Computed values

MoTe$_{2}$Se$_{2}$Br in P$\bar{1}$ / r2SCAN+rVV10 / volume: 27.8 Å³ per atom
Y2Sc5 in C2/m / DFT (r2SCAN) / volume: 27.7 Å³ per atom
cesium yttrium uranium selenide (Cs$_{2}$YUSe$_{4}$) in P2/m / r2SCAN+rVV10 / volume: 33.0 Å³ per atom
potassium nickel protactinium telluride (KNiPaTe$_{3}$) in P2$_{1}$/m / r2SCAN+rVV10 / volume: 31.6 Å³ per atom
Sr$_{4}$Cu intermetallic in I4/m / DFT (r2SCAN) / volume: 43.3 Å³ per atom
Cs$_{2}$NaBi intermetallic in P6$_{3}$/mmc / r2SCAN+rVV10 / volume: 46.5 Å³ per atom
Ti$_{5}$ZnBi$_{2}$ intermetallic in I4/mcm / DFT (r2SCAN) / volume: 18.6 Å³ per atom
C$_{2}$H$_{2}$N$_{8}$O$_{3}$Pb in C2/c / r2SCAN+rVV10 / volume: 10.4 Å³ per atom; vs expt.: volume = 10.68 Å³/atom (293 K, diffraction)
Ca$_{2}$LaCu$_{9}$ intermetallic in R$\bar{3}$m / DFT (r2SCAN) / volume: 16.2 Å³ per atom
lanthanum chromium silicide (LaCrSi$_{2}$) in Cmcm / DFT (r2SCAN) / volume: 19.8 Å³ per atom
MFM-300(V(III)) (C$_{16}$H$_{8}$O$_{10}$V$_{2}$) / r2SCAN+rVV10 / volume: 19.1 Å³ per atom
rubidium sodium rhodium chloride (RbNaRhCl$_{6}$) in P312 / r2SCAN+rVV10 / volume: 29.6 Å³ per atom
thallium zinc plutonium telluride (TlZnPuTe$_{3}$) in Cmcm / r2SCAN+rVV10 / volume: 32.4 Å³ per atom
Zr$_{2}$AuGa intermetallic in P4/mmm / DFT (r2SCAN) / volume: 19.0 Å³ per atom
KTl2TmF6 in P21/c / DFT (r2SCAN) / volume: 19.2 Å³ per atom
Ce(NH3)3Cl3 in P-1 / r2SCAN+rVV10 / volume: 13.2 Å³ per atom